Simulation summary

1. CuIrMg4 (space group I422): DFT (PBEsol) (remark: without LO-TO splitting) top zone-centre optical mode 300 1/cm
2. Sc4PdHg (space group P4/mmm): DFT (PBEsol) (remark: without LO-TO splitting) top zone-centre optical mode 233 1/cm
3. PtSe6SnV (space group Cm): r2SCAN+D3(BJ) (remark: without LO-TO splitting) top zone-centre optical mode 245 1/cm
4. HfAgCu (space group P4/nmm): PET-OMat-S (machine-learned potential) (remark: without LO-TO splitting) top zone-centre optical mode 186 1/cm
5. Ge2O7ScY (space group C2), (001)-plane biaxial strain: -1.6%: MACE-MPA-0 (machine-learned potential) (remark: without LO-TO splitting) top zone-centre optical mode 846 1/cm
6. wolframite-type scandium orthotantalate (space group P2/c), (010)-plane biaxial strain: +0.75%: HSE12s (remark: without LO-TO splitting) top zone-centre optical mode 851 1/cm
7. AlAs4B3 (space group R3m): DFT (PBEsol) (remark: without LO-TO splitting) top zone-centre optical mode 674 1/cm
8. CuInSe3Zr (space group P2_1/m): r2SCAN meta-GGA (remark: without LO-TO splitting) top zone-centre optical mode 238 1/cm
9. AuPd2Zr (space group I4/mmm): DFT (PBEsol) (remark: without LO-TO splitting) top zone-centre optical mode 182 1/cm
10. Bi2GeTe4 (space group R-3m), uniaxial strain ε = -1.5% along [0001]: r2SCAN+rVV10 (remark: without LO-TO splitting) top zone-centre optical mode 152 1/cm; vs expt.: unstrained Bi2GeTe4 (R-3m): highest zone-centre phonon 152 cm⁻¹ (single crystal, 300 K, Raman scattering)
11. In3Lu6N2P (space group C2/m): r2SCAN meta-GGA (remark: without LO-TO splitting) top zone-centre optical mode 414 1/cm
12. Ga2InP3 (space group I-4m2), 4 GPa: DFT (PBEsol) (remark: without LO-TO splitting) top zone-centre optical mode 376 1/cm